hafnium(IV) selenide [No. 194], nanosheet, layer number N = 1
functional: PBE+D3(BJ)
mean distance to the closest neighbouring atom: 2.693 angstrom
z$_{max}$ − z$_{min}$ of the atomic positions: 3.373 angstrom
a-axis lattice constant: 3.638 angstrom

In2AlSb3 [I-4m2], (100) surface, 9.1 Å film
functional: DFT (PBEsol)
calculated energy band gap: 0.69 eV

rutile hafnium(IV) oxide (100) surface [No. 136], 12.1 Å slab
functional: SCAN
ionization potential: 8.11 eV

body-centered cubic vanadium metal (110) surface, 6.3 Å slab
functional: DFT (r2SCAN)
workfunction: 4.93 eV
experiment: V (Im-3m): work function 4.3 eV

elemental tantalum (001) surface [No. 229], 13.1 Å slab
functional: DFT (PBE)
near-Fermi-level density of states (DOS, window half-width ≈ 0.2 eV): 0.959 states/eV per atom

ordered MnP$_{0.5}$As$_{0.5}$ (010) surface [No. 26], 17.7 Å slab
functional: DFT (PBEsol)
net magnetic moment μ: 0.85 μB per atom

IrWO$_{5}$ [No. 6]
functional: hybrid DFT (HSE06)
maximum local spin moment: 0.552 Bohr magnetons

TiCu [P-6m2], (11-20) surface, 5.4 Å film
functional: BLYP
workfunction: 2.56 eV

Si$_{3}$CSn$_{2}$ (010) surface [No. 44], 5.9 Å slab
functional: vdW-DF-cx
near-Fermi-level density of states (DOS, window half-width ≈ 0.2 eV): 0.743 states/eV per atom

MgZnO2 [P3m1], neutral O vacancy (site 5 of 6), 36-atom cell, from the pure elements
functional: DFT (PBEsol)
formation energy: 5.42 eV

CoPtSi2 [P21], (001) surface, 4.7 Å film
functional: RPBE
workfunction: 4.91 eV

baddeleyite titanium(IV) oxide (001) surface, 9.9 Å slab
functional: DFT (PBEsol)
remark: doubtful: the reference from which the result counts may be unsound
surface energy: 0.94 J/m2
experiment: TiO2 (rutile, P42/mnm): mean surface energy 2.2 J/m² (surface enthalpy)

GaAlSbP [No. 8]
functional: DFT (PBEsol)
ΔE$_{f}$: -0.24 eV/atom

Al$_{3}$V$_{3}$N$_{8}$ [No. 174], carbon at the nitrogen position (next to 3 V), doped with 6.25% carbon
functional: DFT (PBEsol)
a-axis lattice constant: 8.063 angstrom
unit-cell edge length c: 3.102 angstrom
mean distance between the dopant and its 3 nearest neighbours: 1.910 angstrom
relative change in volume per atom: 0.566 %

ZrNbO$_{4}$ [No. 115], neutral zirconium vacancy, supercell size: 24 atoms, reference: pure elements
functional: SCAN
remark: doubtful: it includes the strain energy of another functional's geometry
formation energy: 4.84 eV

HfZrTi$_{2}$O$_{8}$ [No. 3], niobium at the titanium position (site 2 of 2), 1 of 4 replaced
functional: revPBE
calculated largest E$_{g}$ near the Fermi energy: 2.822 eV
calculated HOMO-LUMO gap: 0.000 eV

B2NP [P3m1]
functional: DFT (PBE)
cell volume per atom: 8.9 Å³ per atom

ScCdInO$_{4}$ [No. 160]
functional: DFT (PBE)
conduction-band effective mass: 0.25 m0

C49 TiSi2 [Cmcm], (001) surface, 10.6 Å film
functional: PET-OMat-S (machine-learned potential)
surface energy: 1.64 J/m2

CdI2 [R3m], sheet, 1 layer
functional: DFT-LDA
ionization potential: 6.47 eV

defect chalcopyrite zinc gallium telluride, lead at the gallium position (site 1 of 2), 1 of 10 replaced
functional: DFT (PBE)
a-axis lattice constant: 6.129 angstrom
unit-cell edge length c: 12.08 angstrom
mean distance between the dopant and its 4 nearest neighbours: 3.009 angstrom
relative change in volume per atom: 2.547 %

LiBC5 [Amm2], neutral C vacancy (site 1 of 3), 28-atom cell, from the pure elements
functional: DFT (PBEsol)
remark: doubtful: it includes the strain energy of another functional's geometry
formation energy: 6.76 eV

lautite (CuAsS), (100)-oriented surface, 22.3 Å slab
functional: PBE+D3
remark: doubtful
near-Fermi-level density of states (DOS, window half-width ≈ 0.2 eV): 0.061 states/eV per atom

WSiGe (010) surface [No. 59], 16.1 Å slab
functional: DFT (PBE)
near-Fermi-level density of states (DOS, window half-width ≈ 0.2 eV): 0.564 states/eV per atom